Calculated properties

AgPtAl₂O₄ (P2/m)
functional: DFT (r2SCAN)
V/N: 10.7 Å3/atom

(113)-oriented Pd₅Ag₂Au₅ surface (P4̄m2)
functional: DFT (r2SCAN)
work function Φ: 5.11 eV

GaAlO3 (R-3)
functional: hybrid DFT (HSE06)
calculated Eg^dir: 6.17 eV
measured: GaAlO3 (alloy, R-3c): band gap 6.45 eV (film, XPS energy-loss onset)

Sc₆C₂O₂N (P3̄m1)
functional: DFT (r2SCAN)
calculated energy gap: 0.00 eV

Ba₂Hf₂(O₂)F₁₀ (C2/m)
functional: r²SCAN+rVV10
V/N: 14.1 Å3/atom

LiScO₂ (I4₁/amd)
functional: DD-r²SCANH
lowest direct band-to-band transition energy minus band gap in DD-r2SCANH: 0.02 eV

K4Pd2PoSe2S (Cm), (010) surface
functional: r²SCAN+rVV10
surface formation energy: 0.81 J m-2

CuAl₂ (P4/mmm)
functional: r²SCAN+rVV10
bulk elastic modulus: 101 GPa
measured: CuAl2 (I4/mcm): bulk modulus 113.4 GPa (4.2 K, ultrasonic pulse-echo)

TlBaLaSc₂Se₂S₄ (Cmmm)
functional: DFT (r2SCAN)
shear modulus μ: 21 GPa
Young's modulus of elasticity: 55 GPa

MgAl₂Te₄ (I4̄2m)
functional: r²SCAN+rVV10
net magnetization: 0.00 μB/atom

(101̄)-oriented KVCl₆ surface (C2/c)
functional: r²SCAN+rVV10
VBM depth below vacuum: 7.57 eV

Cu₂BeGeS₄ (I4̄), temperature: 300, grain: 20, mass of: Cu, mass: 6.9
functional: Boltzmann equation in PET-MAD, on a structure that the potential relaxed and DFT didn't, with Cu's mass set to 6.9
proportion of lattice thermal conductivity due to intermode tunnelling at room temperature (Boltzmann transport, ML interatomic potential, modified mass for one element): 0.00 %
Γ_4ph/Γ_total of heat-carrying modes (300 K, MLIP-based BTE, modified mass for one element): 10.0 %
mean free path Λ50 at which the normalized cumulative κ_lat reaches 0.5 (BTE with an ML potential, one element's mass modified, T = 300 K): 223.2 nm
lattice thermal conductivity along the a axis at room temperature from the Boltzmann transport equation using a machine learning interatomic potential, with the mass of one element altered: 27.97 W m⁻¹ K⁻¹
κph,b (300 K, BTE with an ML potential, modified mass for one atomic species): 27.97 W m⁻¹ K⁻¹
MLIP-based κph parallel to c at room temperature from the Peierls–Boltzmann equation, with one element assigned a different atomic mass: 26.76 W m⁻¹ K⁻¹

(110)-oriented L21 Ru₂TiGe surface
functional: DFT (r2SCAN)
surface formation energy: 2.42 J m-2

ordered Ga₀.₅Al₀.₅N (P3m1)
functional: r²SCAN+rVV10
net magnetization: 0.00 μB/atom

YBiTe3 (Fddd), temperature: 300
functional: Boltzmann equation in r²SCAN
orientation-averaged phonon thermal conductivity at room temperature from r²SCAN Boltzmann transport calculations: 1.30 W m⁻¹ K⁻¹
lowest directional κL at room temperature (r2SCAN, phonon BTE): 1.06 W m⁻¹ K⁻¹
r2SCAN Boltzmann-transport lattice thermal conductivity anisotropy (highest/lowest direction) at room temperature: 1.48
mean ratio of phonon line width to phonon frequency at room temperature (DFT-BTE, r2SCAN): 2.42 %
fraction of the phonon thermal conductivity carried by interband tunneling at room temperature (r2SCAN BTE): 10.42 %

LaCu₄P₃ (P4/nmm)
functional: DFT (r2SCAN)
crystal density: 6.56 g/cc
ΔE vs. competing phases: 11 meV/atom
E_coh: 4.27 eV per atom
total density of states (TDOS) at EF: 0.14 per eV per atom

KLa₂Ga₃Ge₅As₄O₂ (P2/m)
functional: DFT (r2SCAN)
κph,a (300 K, r2SCAN BTE): 8.22 W m⁻¹ K⁻¹
BTE-calculated b-direction phonon thermal conductivity κph at room temperature in r2SCAN: 8.85 W m⁻¹ K⁻¹
c-axis lattice thermal conductivity at room temperature from the Boltzmann transport equation with r2SCAN: 2.07 W m⁻¹ K⁻¹
Λ50 at room temperature (phonon BTE, r2SCAN): 35.5 nm
r2SCAN-BTE orientationally averaged lattice thermal conductivity at room temperature in the isotopically pure limit: 6.52 W m⁻¹ K⁻¹
4ph scattering rate Γ_4ph normalised by the total rate for heat-carrying modes at room temperature (BTE with r2SCAN force constants): 7.6 %

KCoO₂ (R3̄m)
functional: r²SCAN+U
net magnetization: 0.00 μB/atom

BaFeN2 (C2/c)
functional: hybrid DFT (HSE06)
calculated Eg^dir: 1.23 eV

CsFe2As2 (I4/mmm)
functional: DFT (r2SCAN)
enthalpy of formation: -0.41 eV per atom

(001)-oriented tetragonal Cu₂CdGeSe₄ surface
functional: DFT (r2SCAN)
remark: may be polar
surface formation energy: 0.92 J m-2

Pd₅SnGe₂ (I4/mcm)
functional: DFT (PBEsol)
net magnetization: 0.00 μB/atom

Sc₃SiS₂ (Immm)
functional: DFT (r2SCAN)
enthalpy of formation: -1.70 eV per atom

rock-salt PbTe (Fm3̄m)
functional: r²SCAN+rVV10
remark: without LO-TO splitting
maximum zone-center phonon frequency (no LO-TO splitting): 32 1/cm
measured: highest zone-centre phonon 18 cm⁻¹ (rock salt, 5 K, optical spectroscopy)

YAsO₄ (P2₁/c)
functional: DFT (r2SCAN)
r2SCAN Boltzmann-transport lattice thermal conductivity κl along the best-conducting direction at room temperature: 3.35 W m⁻¹ K⁻¹
r2SCAN-calculated κph/CLTE at room temperature: 0.47 MW/m

NiPd3O4 (Cmmm)
functional: Meep, on r²SCAN+U
WGP extinction ratio at 365 nm: 19.1 dB
transmission of the wire grid at 365 nm: 68 %

SrTa₂N₄ (P6₃)
functional: r²SCAN with the gap of HSE06, with independent particles
Im(ñ) of the film at 193 nm: 1.16
optical constant n of the film at a wavelength of 193 nm: 2.24

TiSnO4 (P-421m)
functional: hybrid DFT (HSE06)
net magnetization: 0.00 μB/atom

Ca₃NdTbTe₂Se₃ (R3m)
functional: r²SCAN+rVV10
remark: 4f levels left out
calculated energy gap: 0.00 eV

VReOs₆ (P6̄m2)
functional: DFT (PBEsol)
V/N: 13.8 Å3/atom

CaTiTa₃V₂Co₂Ru₄Sb₇ (R3m)
functional: DFT (r2SCAN)
r2SCAN Boltzmann-transport lattice thermal conductivity κl along the best-conducting direction at room temperature: 8.87 W m⁻¹ K⁻¹

RuIr₃BeSi₂ (Pnma)
functional: DFT (r2SCAN)
V/N: 12.5 Å3/atom